Simulation summary

We ran DFT (PBEsol) on Zn2SeTe (space group P3m1) and found that its lowest optical phonon at the zone centre (negative if imaginary) is 41.38 cm⁻¹.
When HgCdSTe (space group P3m1) is calculated with DFT (PBE), the lowest optical phonon at the zone centre (negative if imaginary) is 21.27 cm⁻¹.
We ran PET-OMAD-S (machine-learned potential) on Ge3STe2 (space group I4/mmm) and found that its lowest optical phonon at the zone centre (negative if imaginary) is -140.0 cm⁻¹.
When Nb2TaTiN4 (space group P3m1) is calculated with DFT (PBEsol), the lowest optical phonon at the zone centre (negative if imaginary) is 95.48 cm⁻¹.
Experiment gives SbI3 (R-3) an electronic permittivity of 5.3 (in the basal plane) and a refractive index of 2.78 (at 589 nm, 298 K). We ran PBE+D3(BJ) on SbI3 (space group P-31m) and found that its lowest optical phonon at the zone centre (negative if imaginary) is 37.10 cm⁻¹, its mean electronic relative permittivity is 7.639 and its long-wavelength refractive index (mean over directions) is 2.764.
We ran GFN1-xTB (tight binding) on WZ GaAs (lattice parameters set to AlAs values) and found that its lowest optical phonon at the zone centre (negative if imaginary) is 31.64 cm⁻¹.
We ran DFT (PBEsol) on GaSb-I (ε_[111] = +3%, uniaxial) and found that its lowest optical phonon at the zone centre (negative if imaginary) is 209.0 cm⁻¹.
When GeSi5 (space group I-4m2) (-1.5% biaxial strain in the (001) plane) is calculated with DFT (PBE), the lowest optical phonon at the zone centre (negative if imaginary) is 109.6 cm⁻¹.
We ran CHGNet 0.3.0 (machine-learned potential) on K3Cl2Br (space group P-3m1) (biaxially strained by +2% in the (0001) plane) and found that its lowest optical phonon at the zone centre (negative if imaginary) is 65.40 cm⁻¹.
As measured, unstrained BN (phase not stated) has an electronic permittivity of 4.5. When w-BN (space group P6_3mc) (ε_[11-20] = -0.8%, uniaxial) is calculated with DFT (PBE), the lowest optical phonon at the zone centre (negative if imaginary) is 472.1 cm⁻¹ and the mean electronic relative permittivity is 4.611.
When Ge7Si3 (space group R3m) is calculated with Tersoff (force field), the lowest optical phonon at the zone centre (negative if imaginary) is 61.92 cm⁻¹.
When SnCu3CdSiO8 (space group R3m) is calculated with DFT (PBEsol), the lowest optical phonon at the zone centre (negative if imaginary) is 72.02 cm⁻¹.